DFT results

Within PET-OMat-S (machine-learned potential), SnSi2 [Pmna] (uniaxial [010] strain of +2%) is found to have a volume of 24.4 Å³ per atom. Li6UO6 [R-3m] (+3% biaxial strain in the (0001) plane) was studied in PBEsol+U+SOC, where its volume equals 11.9 Å³ per atom. In the lab, unstrained Li6UO6 (R-3m) shows a volume of 11.35 Å³/atom (diffraction). ordered HfZrCSe0.5S0.5 [P-6m2] (P-6m2 ordering, 37% unlike pairs) was studied in DFT-r2SCAN, where its volume equals 15.7 Å³ per atom. Within MEAM (force field), Fe7Mn [I4/mmm] is found to have a volume of 11.8 Å³ per atom. CH8N4O4S [P-1] (pressure: 2 GPa) was studied in r²SCAN+rVV10, where its volume equals 7.8 Å³ per atom. AgAlTiTe4 [I-4] was studied in DFT-r2SCAN, where its volume equals 33.0 Å³ per atom. Au4Cu5Ti [C2/m] was studied in DFT-PBEsol, where its volume equals 14.2 Å³ per atom. Within DFT-r2SCAN, Ru5Sc4Y [P4/mmm] is found to have a volume of 17.0 Å³ per atom. Within DFT-PBEsol, CdZnSSe [R3m] is found to have a volume of 23.6 Å³ per atom. InPd2Hf [P4/mmm] (+1.6% (001) biaxial strain) was studied in DFT-PBEsol, where its volume equals 18.0 Å³ per atom. AgLi2IrH6 [P-3m1] (+1% biaxial strain in the (0001) plane) was studied in DFT-HSE06, where its volume equals 11.0 Å³ per atom. Ir2TaMg [P4/mmm] was studied in vdW-DF, where its volume equals 16.5 Å³ per atom.